Compound & Space group & Method & Energy of the unoccupied 4f level above the Fermi level [eV] & Rare-earth valence (Hubbard-I) \\
\hline
LiSm2Ir2 & Immm & the Hubbard-I limit (on PBEsol, with multiplets scaled to measurement) & 1.52 & 3 \\